At the HSE06 hybrid DFT level, Sc4InY2N7 (space group R-3m) (at 4.5 GPa) shows a theoretical band gap of 1.23 eV.
At the GGA-PBEsol level, MnGa4 (space group No. 229) ((110) in-plane biaxial strain of +2%) (remark: not the ground state) shows a net moment of 0.11 μB/atom.
At the evGW0@r2SCAN level, NaHg2GaS4 (space group No. 42) shows a theoretical band gap of 1.82 eV.
According to r2SCAN meta-GGA, Ba3SiS (space group No. 74) has an energy of formation of -1.13 eV/atom.
At the MACE-MPA-0 (machine-learned potential) level, SiZr2N (space group Immm) shows an energy of formation of -0.73 eV/atom.
According to r2SCAN+D3(BJ), C6H9N3S2 (space group No. 4) (at 0.5 GPa) has a theoretical band gap of 2.27 eV.
According to HSE06 hybrid DFT, ordered PtCoSi0.75Ge0.25 (space group No. 6) has a theoretical band gap of 0.00 eV.
According to TASK, RaN2 (space group No. 15) ((010) in-plane biaxial strain of -0.75%) has a density of states within about 0.2 eV of the Fermi level of 0.595 states/eV per atom.
According to GGA-PBEsol, Y3PdCd2 (space group No. 123) has a reflectance at 589 nm of 48.63 %, a refractive index at 589 nm of 2.186, an extinction coefficient at 589 nm of 2.622, a refractive index at 193 nm of 1.027 and an extinction coefficient at 193 nm of 2.038.
At the evGW0@PBEsol level, CsAuS2O8 (space group No. 2) shows a theoretical smallest direct gap of 5.270 eV.
At the GGA-PBEsol level, ordered CsK0.5Rb0.5Te3 (space group No. 8) shows a bulk modulus of 16 GPa.
At the BLYP level, Ag3CuBr8 (space group No. 166) (at 2 GPa) shows a density of states within about 0.4 eV of the Fermi level of 0.937 states/eV per atom.
At the optB88-vdW level, IrCoGe2Si2 (space group R-3m) (remark: doubtful: it includes the strain energy of another functional's geometry) shows an energy of formation of -0.14 eV/atom.
At the SevenNet-0 (machine-learned potential) level, Y3Pd2Cd (space group No. 123) shows a shear modulus (Hill average) of 17.18 GPa, a Young's modulus (Hill average) of 47.78 GPa, an elastic constant C11 of 92.95 GPa, an elastic constant C12 of 63.20 GPa, an elastic constant C13 of 62.85 GPa and an elastic constant C33 of 88.88 GPa.
According to GGA-PBEsol, H6VO3F3 (space group No. 160) (at 1.5 GPa) has a net moment of 0.15 μB/atom.
According to r2SCAN meta-GGA, ordered CaBiO2I0.25Br0.75 (space group No. 8) ((010) in-plane biaxial strain of -1%) has a volume of 20.1 Å³/atom.
At the r2SCAN meta-GGA level, austenitic Ni2MnGa shows a net moment of 1.18 μB/atom. When it is measured, the saturation moment per atom is 1.04 μB.
According to r2SCAN meta-GGA, GaB2P3 (space group Imm2) has an energy of formation of -0.35 eV/atom.
At the HSE06 hybrid DFT level, UGe3 (space group No. 221) shows a volume of 18.0 Å³/atom. Experiment gives it a volume of 18.60 Å³/atom (diffraction).
At the r2SCAN meta-GGA level, CoPtPd2Si5 (space group No. 156) shows a volume of 15.2 Å³/atom.
At the OFR2 level, TiTaCr (space group No. 74) shows a theoretical band gap of 0.00 eV.
At the r2SCAN+D3(BJ) level, CaSbS3 (space group No. 148) shows a theoretical band gap of 1.91 eV.
According to HSE06 hybrid DFT, RbYIn2I6 (space group No. 146) has a density of 3.922 g/cm³, a mean distance to the nearest neighbour of 3.179 Å, a lattice constant a of 8.677 Å, a lattice constant c of 22.70 Å and a mean distance from the Rb site to its 6 nearest neighbours of 3.697 Å.
At the r2SCAN+rVV10 level, Hf2S3Te (space group P3m1) shows a theoretical band gap of 0.00 eV.
According to HSE06+D3(BJ), ordered W0.5Mo0.5S2 (space group No. 35) has a theoretical smallest direct gap of 2.218 eV. Experimentally, W0.5Mo0.5S2 (alloy, P63/mmc) has a smallest direct gap of 1.86 eV (300 K, A exciton transition energy, exciton binding not added).
At the GGA-PBEsol level, ReFeRhGe (space group F-43m) shows a net moment of 0.66 μB/atom.
At the evGW0@PBEsol level, orthorhombic-I zirconia (space group No. 61) (under biaxial strain of +1.6% in the (001) plane, other dimensions fixed) shows a theoretical band gap of 5.36 eV. When unstrained ZrO2 (phase not stated) is measured, the band gap is 5.8 eV (indirect).
At the GGA-PBEsol level, TaPtSi (space group Pnma) (-0.75% biaxial strain in the (001) plane) shows a density of states within about 0.4 eV of the Fermi level of 0.521 states/eV per atom, an energy relative to the unstrained cell of 1.910 meV/atom and a mean in-plane stress, positive in tension of -2.745 GPa.
At the HSE06 hybrid DFT level, AlB5N3As3 (space group No. 38) shows a density of states within about 0.4 eV of the Fermi level of 0.153 states/eV per atom.
According to vdW-DF2, Zr4Al (space group No. 139) has a density of states within about 0.2 eV of the Fermi level of 1.165 states/eV per atom.
According to HSE06 hybrid DFT, BaZrF6 (space group Fm-3m) has a theoretical smallest direct gap of 9.186 eV and a median energy of the optical transitions of 14.82 eV.
At the HSE06+D3(BJ) level, C4H6O4 (space group P21/c) shows a volume of 9.7 Å³/atom. In experiments on it, the volume is 9.49 Å³/atom (100 K, diffraction).